Formula	Symmetry	Case	Theory	Result	experiment
Ta2Se5	P2/m	-	PBE	density of electronic states g(E) within roughly 0.2 eV on either side of the Fermi level 0.604 states/eV per atom; structural energy difference relative to the Cmmm form -0.01 meV per atom	-
NiAl	R-3m, rhombohedral	(0001) in-plane biaxial strain of -0.8%	PBE	V/N 12 Å3/atom	unstrained NiAl (Pm-3m): volume 11.96 Å³/atom (diffraction)
ZrReS₂Te₂	P-6m2, hexagonal	under 2 GPa pressure	rev-vdW-DF2	calculated bandgap energy 0.0 eV	-
NaHgP	P63mc	-	PET-OMAD-S (machine-learned potential)	softest optical mode frequency at q = 0 (negative if unstable) 23.23 cm^-1	-
ThCr2Si2-type BaRu₂As₂	I4/mmm, tetragonal	(001) in-plane biaxial strain of -0.75%	PBE	lattice strain perpendicular to the (001) planes 0.976 %	-
BaO₂	I4/mmm, tetragonal	keeping the SrO₂ lattice	GW (G0W0 from PBE)	calculated lowest direct bandgap 4.208 eV	-
GeSi₂C₃	P6₃mc, hexagonal	(11-20) in-plane biaxial strain of -1.6%	GLLB-SC	hole effective mass (harmonic mean over directions) 0.607 m₀	-
gamma TiAl	-	+2% [100] uniaxial strain, lateral dimensions fixed	PBE	density of electronic states g(E) within roughly 0.2 eV on either side of the Fermi level 0.918 states/eV per atom; mean Fermi speed 3.656 10⁵ m/s; strain-induced change in total energy 4.134 meV per atom; uniaxial stress (tension positive) 3.706 GPa	-